Task: estimate the r2SCAN+rVV10 result for C10H13NO6 [P1].
Answer: bulk-to-shear modulus ratio 2.29, longitudinal elastic wave velocity (vl) 4.14 km/s, transverse elastic wave velocity vt 2.17 km/s, average speed of sound 2.43 km/s, Debye characteristic temperature 353 K and glass limit of κ_lat 1.1 W m⁻¹ K⁻¹

Task: estimate the r2SCAN+rVV10 result for Nb3Te4 [P63/m, #176].
Answer: bulk modulus B 66 GPa
Measurements on it find a bulk modulus of 70 GPa (synchrotron powder X-ray diffraction in a diamond anvil cell).

Task: estimate the r²SCAN result for Sc2TaC3 [C2/m].
Answer: average volume per atom 12.0 Å³/atom

Q: What does r2SCAN+rVV10 give for Pa3Sb4 [I-43d, #220]?
A: The mean Bader charge on protactinium atoms is 1.55 e and the mean Bader charge on antimony atoms is -1.16 e.

Q: What does r2SCAN+U give for V2O3F [C2, #5]?
A: The E_hull is 2 meV per atom and the density is 4.45 g/cc.
Experimentally, V2O3F (rutile, P42/mnm) has a density of 4.57 g/cm³ (X-ray density, X-ray cell).

Task: estimate the r²SCAN result for IrAsP [P21, #4].
Answer: C46 -29.9 GPa

Q: What does r2SCAN+rVV10 give for P2N7H12Br [P-1, #2]?
A: The me* (DOS) is 0.47 m₀, the Nc at 300 K is 8.1e+18 cm⁻³, the energy difference between the first and second conduction bands is 1.24 eV, the hole effective mass is 2.8 m₀, the density of states effective mass of holes is 3.9 m₀ and the valence-band effective DOS at 300 K is 1.9e+20 cm⁻³.

Task: estimate the r2SCAN+U result for MnSc2NpO8 [Cmmm].
Answer: number of 5f electrons per neptunium atom in filled states 3.5, centre of gravity of the occupied Np 5f states with respect to the top of the valence band -1.91 eV, number of 2p electrons per oxygen atom in filled states 4.8 and centre of gravity of the occupied O 2p states with respect to the top of the valence band -2.54 eV

Q: What does r2SCAN+SOC give for C16H9ClF3N3O2 [Pc, #7]?
A: The valence-band spin-splitting energy is 0.00 meV and the conduction-band spin splitting Δc is 0.00 meV.

Task: estimate the r²SCAN result for Pd13La3B2 [P6/mmm, #191].
Answer: ratio of absorption cross-section to particle volume for a small sphere suspended in water at wavelengths of 400 to 700 nm 16 μm²/μm³ and ratio of absorption cross-section to particle volume for a small sphere suspended in water at wavelengths of 700 to 1350 nm 5.0 μm²/μm³

Q: What does r²SCAN give for CoRuP [P4/nmm]?
A: The principal EFG component Vzz at the Co site is 2.42 ×10²¹ V/m², the EFG asymmetry (Co) is 0.00, the magnitude of e²qQ/h at the Co site is 24.6 MHz, the highest zero-field quadrupole resonance frequency of the Co nuclei is 5.28 MHz, the principal EFG component Vzz at the Ru site is -11.1 ×10²¹ V/m² and the EFG asymmetry (Ru) is 0.00.

Task: estimate the r2SCAN+rVV10 result for C7H14ClNS2Sn [P-1, #2].
Answer: C24 -0.6 GPa, C25 -0.6 GPa, C26 -1.7 GPa, C34 -4.8 GPa, C35 -0.1 GPa and C36 2.1 GPa